{"compound": "LiBSiSe4", "space_group": "I-4", "method": "PBE0@PBE", "theoretical energy band gap [eV]": 4.1}
{"compound": "CuAu-ordered Al0.5Ga0.5As", "space_group": "P-4m2", "system": "biaxial ε∥ = -1.5%, (110) plane", "method": "GW (G0W0 from LDA)", "theoretical energy band gap [eV]": 1.4}
{"compound": "marcasite-type RuAs2", "space_group": "Pnnm", "system": "-0.75% uniaxial strain along [010]", "method": "HSE06+D3(BJ)-ATM", "theoretical energy band gap [eV]": 1.0, "experimental value": "unstrained RuAs2 (Pnnm): band gap 0.69 eV (powder, temperature-dependent resistivity)"}
{"compound": "silver sodium nickel fluoride (AgNaNiF4)", "space_group": "I4mm", "method": "vdW-DF-cx", "theoretical energy band gap [eV]": 0.4}
{"compound": "hafnium platinum silicide (HfPtSi)", "space_group": "F-43m", "system": "uniaxial strain ε = +3% along [001]", "method": "LAK", "theoretical energy band gap [eV]": 1.5}
{"compound": "Co2MoVP4", "space_group": "P-6m2", "system": "+3% uniaxial strain along [0001]", "method": "DFT-LDA", "theoretical energy band gap [eV]": 0.0}
{"compound": "GeSiO4", "space_group": "P63", "method": "HSE06 hybrid DFT", "theoretical energy band gap [eV]": 6.3}
{"compound": "ordered GeS0.5Se0.25Te0.25", "space_group": "Cm", "method": "HSE06@PBE", "theoretical energy band gap [eV]": 0.6}
{"compound": "ordered Hf0.5Zr0.5SnSe4", "system": "freestanding sheet", "method": "revPBE", "theoretical energy band gap [eV]": 0.0}
{"compound": "cobalt nickel boride (CoNi2B3)", "space_group": "Cmcm", "method": "r2SCAN meta-GGA", "theoretical energy band gap [eV]": 0.0}
{"compound": "HfO2", "space_group": "Pbca", "method": "HSE06 hybrid DFT", "theoretical energy band gap [eV]": 6.0, "experimental value": "HfO2 (phase not stated): band gap 6.0 eV (gate oxide)"}
{"compound": "LiCuIn2Se4", "space_group": "I-4", "system": "-1.5% biaxial strain in the (001) plane, other dimensions held", "method": "DFT (PBEsol)", "theoretical energy band gap [eV]": 0.5, "experimental value": "unstrained LiCuIn2Se4 (alloy, I-42d): band gap 1.5 eV"}
{"compound": "InCuF2Cl2", "space_group": "P4mm", "system": "on the lattice of LuCuF2Cl2", "method": "vdW-DF-cx", "theoretical energy band gap [eV]": 0.0}
{"compound": "trigonal lithium niobate", "system": "(0001) biaxial strain, ε∥ = +3%, ε⊥ = 0", "method": "GLLB-SC", "theoretical energy band gap [eV]": 5.9, "experimental value": "unstrained LiNbO3 (R3c): optical gap 3.8 eV (single crystal, onset of fundamental absorption, approximate)"}
{"compound": "yttrium scandium indium nitride (YSc2InN4)", "space_group": "I-4m2", "method": "WC", "theoretical energy band gap [eV]": 0.7}
{"compound": "ordered Ge1.5Si1.5N4", "space_group": "Pm", "method": "HSE03", "theoretical energy band gap [eV]": 4.5}